crystal  symmetry  experiment  theory  result
Zr₃Zn  Pm3̄n  -  r²SCAN  unscreened intraband plasma energy 3.66 eV; lowest plasmon energy 16.17 eV; plasmonic quality factor −ε_1/ε_2 at 633 nm 0.46; solar absorptance α_s (opaque) 32 %; T_vis of a 10 nm film 20 %; average interband contribution to Im(ε) in the 800–2500 nm range 66
BaPtSi₄  C2/m  -  r²SCAN  principal component of the electric field gradient at the barium site 6.84 ×10²¹ V/m²; asymmetry parameter of the electric field gradient at Ba 0.63; magnitude of C_Q(Ba) 39.0 MHz; Ba NQR frequency ν_NQR (highest line) 20.7 MHz
Ba₂Pd₆BAs  R3̄m  -  r²SCAN  real dielectric function ε_1(633 nm) 1.1; imaginary part of the dielectric function at 633 nm 18
Ir2Ga2Si  P-3m1  -  r²SCAN  5d-projected local density of states at the Fermi level per eV per iridium atom 0.46; 4s-projected local density of states at the Fermi level per eV per gallium atom 0.058; 4p-projected local density of states at the Fermi level per eV per gallium atom 0.19; 3p-projected local density of states at the Fermi level per eV per silicon atom 0.20
C11H17ClO2  P-1  -  r2SCAN+rVV10  enthalpy of formation -0.24 eV/atom
FePd₂Pt  P4/mmm  -  r²SCAN  μ_0M_s 0.92 T; degree of spin polarisation at the Fermi energy -41 %
SrNi₃Ge₂  P6₃/mmc  -  r²SCAN  resistivity × MFP, worst axis 147 ×10⁻¹⁶ Ω m²
LiPdF₃  Immm  -  r2SCAN shifted to the HSE06 gap  refractive index at 589 nm for light polarized along a 1.67; refractive index n along [010] at λ = 589 nm 1.75; refractive index n_c at 589 nm 1.71
Sr₂ScPd₄Sb₃  P4̄m2  -  r²SCAN  unscreened intraband plasma energy 3.15 eV; smallest principal value of unscreened ħω_p 2.60 eV; lowest plasmon energy 13.00 eV; solar absorptance α_s (opaque) 51 %; T_vis of a 10 nm film 42 %; hyperbolic bandwidth 0.00 eV
AgZn₄Al₂  R3̄m  -  r²SCAN  atomic volume 15.9 A^3/atom
Pd₈In₂Ge  Immm  -  r²SCAN  number of electrons in occupied 4d states per Pd atom 9.3; centroid of the occupied Pd 4d PDOS (E_F = 0) -2.79 eV; number of electrons in occupied 5s states per In atom 1.1; centroid of the occupied In 5s PDOS (E_F = 0) -6.27 eV; number of electrons in occupied 5p states per In atom 2.0; centroid of the occupied In 5p PDOS (E_F = 0) -3.58 eV
Tl₂PbHfSe₄  C2/c  -  r2SCAN+rVV10  average electron effective mass 0.31 mₑ
PdPt₂Zn₄  I4/mmm  -  r²SCAN  average interband contribution to Im(ε) in the 800–2500 nm range 46
KAc₂(IO₆)(O₂)  P2/m  -  r2SCAN shifted to the HSE06 gap  photon energy hν at the 1 per micron onset of direct absorption 4.16 eV; computed offset of the absorption onset above the band gap 0.40 eV; photon energy hν at the 10 per micron onset of direct absorption 5.35 eV; direct contribution to the absorption coefficient at 589 nm 0.00 per μm; photovoltaic efficiency limit of a 0.5 μm film from direct optical transitions 0.0 %
LaAgZnGa₂  I4̄m2  -  r²SCAN  average Bader charge of La 1.51 e; average Bader charge of Ag -0.59 e; average Bader charge of Zn -0.13 e; average Bader charge of Ga -0.39 e
CaNiCN  P4/nmm  -  r²SCAN  real dielectric function ε_1(633 nm) 4.2; imaginary part of the dielectric function at 633 nm 5.3
HfPd₁₄Zn  P4/mmm  -  r²SCAN  magnitude of C_Q(Zn) 0.771 MHz; Zn NQR frequency ν_NQR (highest line) 0.231 MHz
CeThIr₂P₂  P3̄m1  -  r²SCAN  resistivity × MFP, worst axis 39.6 ×10⁻¹⁶ Ω m²
FeCoGaAl  Pmmm  -  r²SCAN  mean Bader basin volume V_Bader of Fe 14.8 Å³; mean Bader basin volume V_Bader of Co 14.7 Å³; mean Bader basin volume V_Bader of Ga 12.6 Å³; mean Bader basin volume V_Bader of Al 5.8 Å³
La₃BiO₆  R3̄  -  r²SCAN  electron effective mass for density of states calculations 4.9 mₑ; effective density of states in the conduction band at room temperature 2.7e+20 cm⁻³; energy separation to the next conduction band 0.30 eV; m_h 3.3 mₑ; m_dh* 5.8 mₑ; effective DOS N_v (T = 300 K) 3.5e+20 cm⁻³
SeF  P1  -  r2SCAN+rVV10 shifted to the HSE06 gap  long-wavelength refractive index 2.24; high-frequency dielectric constant ε_∞ 5.02; real part of the complex refractive index at 589 nm 2.46; optical anisotropy Δn in the long-wavelength limit 0.525; optical anisotropy Δn (589 nm) 0.722; photon energy hν at the 1 per micron onset of direct absorption 2.58 eV
Ag₂MgF₄  I4/mmm  -  r2SCAN shifted to the HSE06 gap  ordinary-ray index of refraction at a wavelength of 589 nm 1.66; refractive index n_c at 589 nm 1.63
CrVSe₃  P2₁/m  -  r²SCAN  G 38.0 GPa; modulus of elasticity 94.0 GPa; Poisson coefficient 0.24; calculated density 5.57 g/cm^3; bulk modulus under hydrostatic loading 58.3 GPa; universal anisotropy index A^U 0.44
Sc₂Ir₃In  P3̄m1  -  r²SCAN  C11 321 GPa; C12 128 GPa; C13 118 GPa; C33 329 GPa; C44 86.6 GPa; C14 16.5 GPa
Na3LiWO5  P-1  -  r²SCAN  incompressibility 68 GPa
NaSn₂SbCl₈  P2/m  -  r2SCAN+rVV10  average Bader charge of Na 0.89 e; average Bader charge of Sn 1.36 e; average Bader charge of Sb 1.71 e; average Bader charge of Cl -0.67 e
ScZnAl₂  P4/mmm  -  r²SCAN  average Bader charge of Sc 1.33 e; average Bader charge of Zn -0.82 e; average Bader charge of Al -0.25 e
TiTaWRu  P4mm  -  r²SCAN  abs. cross section per particle volume (small sphere in water, 400–700 nm) 11 μm²/μm³; abs. cross section per particle volume (small sphere in water, 700–1350 nm) 4.2 μm²/μm³
La₂NiGa  P2₁/m  -  r²SCAN  enthalpy of formation -0.44 eV/atom
ordered NiPtGe₀.₅Si₀.₅  P4mm  -  r²SCAN  3d-projected local density of states at the Fermi level per eV per nickel atom 0.14; 5d-projected local density of states at the Fermi level per eV per platinum atom 0.056; 4s-projected local density of states at the Fermi level per eV per germanium atom 0.028; 4p-projected local density of states at the Fermi level per eV per germanium atom 0.10; 3p-projected local density of states at the Fermi level per eV per silicon atom 0.10
SbClF₈  P1̄  volume = 15.63 Å³/atom (diffraction)  r2SCAN+rVV10  atomic volume 14.0 A^3/atom
CaRhCu₄  F4̄3m  -  r²SCAN  first-neighbor distance r(Cu–Cu) 2.45 Å; first-neighbor distance r(Ca–Cu) 2.89 Å; first-neighbor distance r(Rh–Cu) 2.89 Å